| crystal | symmetry | case | theory | remark | result | experiment |
|---|---|---|---|---|---|---|
| KSbSeTe | R3m | - | MS2 | doubtful: it includes the strain energy of another functional's geometry | ΔE_f -0.61 eV per atom | - |
| SrCaZnP2 | Cmc21 | - | PET-MAD-S 1.6 (machine-learned potential) | - | cell volume per atom 23.2 Å³/atom | - |
| C4CuInN4 | P-43m | - | PBEsol | - | cell volume per atom 21.8 Å³/atom | - |
| HfMo2N5Ti2 | R-3m | - | AM05+SOC | - | theoretical bandgap energy 0.00 eV | - |
| B2Cu2S3Se | C2 | C2 order with 42% unlike pairs | PBEsol | - | ΔE_f -0.34 eV per atom | - |
| FeNi2S4 | C2/m | - | SevenNet-l3i5 (machine-learned potential) | without LO-TO splitting | ω_max(Γ) 356 1/cm | - |
| MoO4Sr | I4_1/amd | - | r2SCAN-L | - | ΔE_f -2.69 eV per atom | MoO4Sr (I41/a): formation enthalpy = -1548 kJ/mol (powder, 298.15 K, solution calorimetry) |
| K2NiF4-type Ca2GeO4 | I4/mmm | -0.75% biaxial strain in the (001) plane | rigid-ion Morse (force field) | - | cell volume per atom 11.6 Å³/atom | unstrained Ca2GeO4 (Pnma): volume = 14.46 Å³/atom (295 K, diffraction) |
| CGaTi3 | Pm-3m | +1.5% biaxial strain in the (001) plane | LDA | - | theoretical bandgap energy 0.00 eV | - |
| Ni2AgIn2 | P3m1 | - | r2SCAN+rVV10 | - | ΔE_f -0.06 eV per atom | - |
| HfMg2N4Ti | P-1 | P-1 order | HSE06 | - | mass density 6.612 g/cc; lattice parameter along the a axis 6.169 Å; unit-cell parameter b 6.175 Å; lattice parameter c 6.900 Å | - |
| Co3Pt5 | P4/mmm | - | PET-OMat-S (machine-learned potential) | - | ΔE_f -0.11 eV per atom | - |
| H7NSSi2 | Cc | - | rVV10 | - | cell volume per atom 12.2 Å³/atom | - |
| AlV3 | P6_3/mmc | - | HSE06 | - | theoretical bandgap energy 0.00 eV | AlV3 (phase not stated): band gap = 0 eV (a metal, no gap) |
| Fe8MnPd3 | Pmmm | - | PBEsol | without LO-TO splitting | ω_max(Γ) 284 1/cm | - |
| AgCuIn6Ni4 | P2/m | - | MGGAC | - | DOS within ~0.4 eV of E_F 0.426 states/eV per atom | - |
| NbPtSe2Te2 | P-3m1 | - | HLE17 | - | DOS within ~0.2 eV of E_F 0.434 states/eV per atom | - |
| NiO6Sb2Sr | R3 | - | PBEsol+SOC | - | net magnetic moment μ 0.20 Bohr magnetons per atom | - |
| CaO3Zr | P4/mbm | - | r²SCAN | doubtful | directionally averaged hole effective mass (harmonic mean) 0.785 m_0 | - |
| Fe3Ta2Zr | P4/mmm | no spin | LDA | doubtful: it includes the strain energy of another functional's geometry | ΔE relative to the FM-initialized calculation 2.02 meV per Fe atom | - |
| Al4CrFe5 | P4/mmm | +1.5% uniaxial strain along [001] | MACE-MPA-0 (machine-learned potential) | - | cell volume per atom 11.7 Å³/atom | - |
| NaMnAsO4 | I-4 | spins parallel | PBEsol | - | largest atomic spin magnetic moment 4.326 Bohr magnetons | - |
| CrNi3 | Pmmm | +1.5% biaxial strain in the (001) plane | TASK | - | DOS within ~0.2 eV of E_F 1.323 states/eV per atom; mean magnitude of the group velocity on the Fermi surface 1.885 10⁵ m/s; spin polarization near the Fermi level 17.24 %; largest atomic spin magnetic moment 2.887 Bohr magnetons | - |
| Sc4Po3Te | Pm-3m | - | r²SCAN | - | ΔE_f -0.97 eV per atom | - |
| In2Mg3Pb3 | Immm | - | SG4 | - | DOS within ~0.2 eV of E_F 0.407 states/eV per atom | - |
| MoIr3 | P63/mmc | -0.5% biaxial strain in the (0001) plane | r²SCAN | - | cell volume per atom 14.4 Å³/atom | unstrained MoIr3 (P63/mmc): volume = 14.29 Å³/atom (diffraction) |
| La5YSe4 | I4/m | - | SG4 | - | cell volume per atom 28.5 Å³/atom | - |
| GeMgO2 | I4mm | - | rev-vdW-DF2 | doubtful | lowest optical phonon frequency at Γ (imaginary shown as negative) 118.3 1/cm | - |
| CsPbGeO3F | P-6m2 | - | LAK | doubtful: it includes the strain energy of another functional's geometry | ΔE_f -1.82 eV per atom | - |
| S5Sn4Te3 | P3m1 | - | HSE06+D3(BJ) | doubtful: it includes the strain energy of another functional's geometry | ΔE_f -0.35 eV per atom | - |
| NbW8 | I4/mmm | -3% biaxial strain in the (001) plane | MACE-MPA-0 (machine-learned potential) | - | cell volume per atom 15.7 Å³/atom | - |
| CdGaBiTe | R3m | - | PET-OMAD-S (machine-learned potential) | - | compression modulus 40 GPa | - |